Calculated properties

formula; space group; case; method; remark; top zone-centre optical mode [cm-1]; expt.
RuRh; P-3m1; -; r²SCAN; without LO-TO splitting; 270; -
tetragonal CuRuTa2; P4mm; -; PBEsol; without LO-TO splitting; 215; -
TiW3Al2C2; P3m1; -; PBEsol; without LO-TO splitting; 709; -
AlB2-type scandium diboride; -; at 5 GPa; PBEsol; without LO-TO splitting; 796; -
rock-salt sodium chloride; Fm-3m; +0.75% biaxial strain in the (001) plane; PBEsol; without LO-TO splitting; 176; NaCl (Fm-3m): highest zone-centre phonon 164 cm⁻¹ (film, far-infrared transmission)
trigonal AlB2N2P; P3m1; -; PET-OMat-S (machine-learned potential); without LO-TO splitting; 1040; -
YAl2N3; P-3m1; -; PBEsol; without LO-TO splitting; 712; -
marcasite-type iron diselenide; -; -1% uniaxial strain along [001]; PBEsol; without LO-TO splitting; 333; -
Cs2TeI6; Fm-3m; -; r²SCAN; without LO-TO splitting; 157; -
rock-salt calcium selenide; -; -; PET-OMat-S (machine-learned potential); without LO-TO splitting; 169; highest zone-centre phonon 168 cm⁻¹ (single crystal, infrared reflection)
tetragonal AlRhRuMo; P4mm; -; PBEsol; without LO-TO splitting; 338; -
cadmium dolomite (MgCdC2O6); -; -; PBEsol; without LO-TO splitting; 1422; -
cubic InPd2Y; Fm-3m; -; PBEsol; without LO-TO splitting; 175; -
hexagonal SnBiAu2; P-6m2; -; MACE-MPA-0 (machine-learned potential); without LO-TO splitting; 134; -
tetragonal titanium hydride; -; -; LDA; without LO-TO splitting; 1394; -
Ti; P6/mmm; -1% biaxial strain in the (0001) plane; GFN1-xTB (tight binding); without LO-TO splitting; 295; -